First-principles data

Compound  Space group  Method  Cell volume per atom [A^3/atom]  measured
C6H4N2O4  P21/c  r²SCAN+rVV10  9.9  volume 10.37 Å³/atom (90 K, diffraction)
Hf2V3P2  C2/m  r2SCAN  15.0  -